First-principles data

crystal & space group & system & method & result & expt. \\
\hline
BaCaTi₂O₆ & P4/mmm, #123 & +0.5% equibiaxial strain in (001) & DFT (PBEsol) & energy relative to the unstrained cell 0.720 meV/atom; mean in-plane stress, positive in tension 1.871 GPa & - \\
orthorhombic AsGaInN & Pmm2 & - & PET-OMat-S (machine-learned potential) & volume 19.5 Å³/atom & - \\
monoclinic Co$_8$Fe$_3$Pd & P2/m & - & PET-OMat-S (machine-learned potential) & bulk modulus 172 GPa & - \\
cubic cesium lead tribromide & - & uniaxial strain ∥ [111]: -0.8% & DFT (PBEsol) & lattice constant a 5.876 Å; density 4.746 g/cm³; mean distance to the nearest neighbour 3.178 Å; shortest distance from Pb to its first shell of neighbours 2.938 Å; longest distance from Pb to its first shell of neighbours 2.938 Å; mean transverse strain 0.332 % & unstrained CsPbBr3 (Pm-3m): a = 5.87 Å (diffraction); unstrained CsPbBr3 (orthorhombic, Pnma): density 4.87 g/cm³ (300 K) \\